When Fe2CoPd [P4/mmm] (cell parameters taken from Fe2CoNi) is calculated with rVV10, the density of states at the Fermi level is 1.167 states/eV per atom, the mean carrier speed at the Fermi energy is 2.430 10⁵ m/s, the spin polarisation near the Fermi level is -75.44 % and the max. atomic spin moment ms is 2.621 μ_B. We ran PBEsol on Hf2Nb3C5 [R-3m] and found that its formation enthalpy is -0.82 eV per atom. When Cd2HgF6 [P-3m1] (ε_biax = +1.5% in the (0001) plane) is calculated with HSE06@PBE, the calculated Eg^dir is 3.972 eV. When RuBiFe2O6 [R3] (at p = 3 GPa) is calculated with LAK, the magnetic moment per atom is 0.10 μB/atom. When Li2ZrWO6 [R3] is calculated with TASK, the calculated electronic band gap is 3.96 eV. We ran revPBE on a sheet of SnPtSe4 and found that its calculated Eg^dir is 1.298 eV. We ran PBE on MgCu2ZnO4 [Pmmm] and found that its formation enthalpy is -1.24 eV per atom. When Bi (R-3m) is measured, the volume is 35.39 Å³/atom (diffraction). When Bi (bismuth) [C2/m] is calculated with CHGNet 0.3.0 (machine-learned potential) (remark: doubtful), the cell volume per atom is 33.9 A^3/atom. We ran PET-OMAD-S (machine-learned potential) on InGa2As3 [Cm] and found that its cell volume per atom is 24.5 A^3/atom. We ran SCAN on half-Heusler MgPtSb (remark: doubtful: it includes the strain energy of another functional's geometry) and found that its formation enthalpy is -0.92 eV per atom. We ran HSEsol on In4PAs3 [Amm2] and found that its calculated electronic band gap is 0.29 eV. We ran HSE06@PBE on Na2H2OSe [Pm] (cell parameters taken from Na2H2OS) and found that its calculated electronic band gap is 3.42 eV.